Sr$_{2}$Rh$_{4}$SnBi$_{3}$ in No. 115 by r²SCAN -> cell volume per atom 23.5 Å^3/atom
LaCoAl$_{2}$ in No. 63 by r²SCAN -> cell volume per atom 19.0 Å^3/atom
Rb3LaY2S6 in C2/m by r²SCAN+rVV10 -> cell volume per atom 28.1 Å^3/atom
K2NaP in P63/mmc by r²SCAN+rVV10 -> cell volume per atom 29.8 Å^3/atom
C$_{12}$H$_{9}$N$_{5}$PtS$_{2}$ in No. 2 by r²SCAN+rVV10 -> cell volume per atom 11.4 Å^3/atom
LaNiSi$_{3}$ in No. 65 by r²SCAN -> cell volume per atom 17.9 Å^3/atom
V$_{5}$Sn in No. 65 by r²SCAN -> cell volume per atom 14.6 Å^3/atom
Sc$_{4}$Co$_{3}$Au in No. 123 by r²SCAN -> cell volume per atom 16.7 Å^3/atom
chromium diarsenide in No. 58 by r²SCAN -> cell volume per atom 17.8 Å^3/atom
C$_{6}$H$_{6}$ClN$_{5}$ in No. 4 by r²SCAN+rVV10 -> cell volume per atom 10.6 Å^3/atom [lab value: volume 11.12 Å³/atom (298 K, diffraction)]
SrAuScTe3 in Cmcm by r²SCAN+rVV10 -> cell volume per atom 28.5 Å^3/atom
ZrMn$_{6}$Ge$_{5}$Sb in No. 187 by r²SCAN -> cell volume per atom 14.8 Å^3/atom